Simulation summary

## TiSnSe$_4$, two-dimensional structure
DFT (PBE) results
density of states within about 0.2 eV of the Fermi level: 0.231 states/eV per atom

## CaSO4 (Cmcm)
DFT (PBEsol) results
remark: doubtful
hole mass (harmonic mean over directions): 2.551 m_e

## TiIr$_2$PtSi$_4$ (#6), uniaxially strained by -3% along [010], zero transverse strain
DFT (PBEsol) results
calculated band gap: 0.00 eV

## CuAgCl$_2$ (#123)
DFT (PBE) results
bulk modulus: 48 GPa

## PbZrO$_3$ (#99)
r2SCAN meta-GGA results
mean electron effective mass: 0.33 m_e

## HfMoN$_2$ (#164), under uniaxial strain of +0.75% in the [1$\bar{1}$00] direction
SCAN results
density of states within about 0.2 eV of the Fermi level: 0.309 states/eV per atom

## Co3PdMn2 (P3m1)
DFT (PBE) results
remark: doubtful: the cell isn't fully relaxed
net magnetic moment: 0.96 μB/atom

## NiAgSi$_4$ (#123), under biaxial strain of -1% in the (001) plane
SevenNet-0 (machine-learned potential) results
volume: 16.4 Å³/atom

## MoVS$_4$, two-dimensional structure
DFT (PBE) results
density of states within about 0.2 eV of the Fermi level: 0.526 states/eV per atom

## WSSe (#187), under biaxial strain of +0.8% in the (0001) plane
PET-MAD-S 1.6+D3(BJ) (machine-learned potential) results
energy relative to the unstrained cell: 2.145 meV/atom
mean in-plane stress, positive in tension: 2.195 GPa

## Ba2ZrGeO6 (Amm2)
optB86b-vdW results
mean electron effective mass: 0.36 m_e

## K$_5$PH$_2$ (#123)
PBE+D3(BJ) results
calculated band gap: 0.62 eV

## SrC$_2$N$_2$Se$_2$ (#15), under uniaxial strain of -3.6% in the [001] direction
DFT (PBEsol) results
remark: doubtful
mean electron effective mass: 1.41 m_e

## InAuH2O4 (Pm), on the lattice of YAuH2O4
DFT (PBE) results
density of states within about 0.2 eV of the Fermi level: 0.257 states/eV per atom

## MgIn2O4 (Fd-3m), on the lattice of MgRh2O4
DFT (PBEsol) results
mean distance to the nearest neighbour: 1.966 Å
mean distance from the In site to its 6 nearest neighbours: 2.109 Å

## ordered In$_{0.5}$Ga$_{0.5}$P$_{0.5}$Sb$_{0.5}$ (#156), pressurized to 1.5 GPa
PET-OMAD-S+D3(BJ) (machine-learned potential) results
volume: 25.4 Å³/atom

## SnGe (C2/m), +3% biaxial strain in the (010) plane
PET-OMat-S (machine-learned potential) results
energy relative to the unstrained cell: 10.87 meV/atom
mean in-plane stress, positive in tension: 2.007 GPa

## WZrSiGe (#25)
r2SCAN meta-GGA results
formation energy: -0.16 eV/atom

## HfGeO$_4$ (#7)
SevenNet-l3i5 (machine-learned potential) results
volume: 10.7 Å³/atom
measured: HfGeO4 (I41/a): volume = 10.34 Å³/atom (diffraction)

## Ni2HgSi (P4/mmm), at 8 GPa
PET-OMat-S (machine-learned potential) results
lowest optical phonon at the zone centre (negative if imaginary): 77.54 cm⁻¹

## Sr$_2$TiSnO$_6$ (#124)
DFT (PBEsol) results
volume: 12.5 Å³/atom

## ScMo2Cr (P2/m), -1% biaxial strain in the (100) plane
DFT (PBEsol) results
longest distance from Cr to its first shell of neighbours: 2.781 Å
strain normal to the (100) plane: 1.209 %

## NaMgF3 (Pm-3m)
PBE+D3(BJ) results
volume: 12.0 Å³/atom
measured: NaMgF3 (Pnma): volume = 11.27 Å³/atom (275 K, diffraction)

## BaTi$_3$O$_6$ (#123), pressurized to 3 GPa
DFT (PBEsol) results
density of states within about 0.2 eV of the Fermi level: 0.427 states/eV per atom
spin polarisation near the Fermi level: 60.95 %
largest spin moment on one atom: 1.443 μB